{"compound": "Pb2VO2(SeO3)2Cl", "space_group": "No. 4", "method": "PBE0", "theoretical band gap Eg [eV]": 3.44, "lab value": "Pb2VO2(SeO3)2Cl (monoclinic): band gap = 2.41 eV"}
{"compound": "NiAs-type PtSn", "space_group": "P63/mmc", "method": "revPBE", "cell length a [angstrom]": 4.206, "cell length c [angstrom]": 5.534, "lab value": "a = 4.103, c = 5.428 Å (NiAs type)"}
{"compound": "EuIr2Si2", "space_group": "No. 139", "method": "r2SCAN+rVV10", "ΔHf [eV/atom]": -1.06}
{"compound": "TmPt3", "space_group": "Pm-3m", "method": "vdW-DF3-opt2", "ΔHf [eV/atom]": -1.11, "lab value": "formation enthalpy = -364 kJ/mol (give or take 0.022, by direct synthesis calorimetry)"}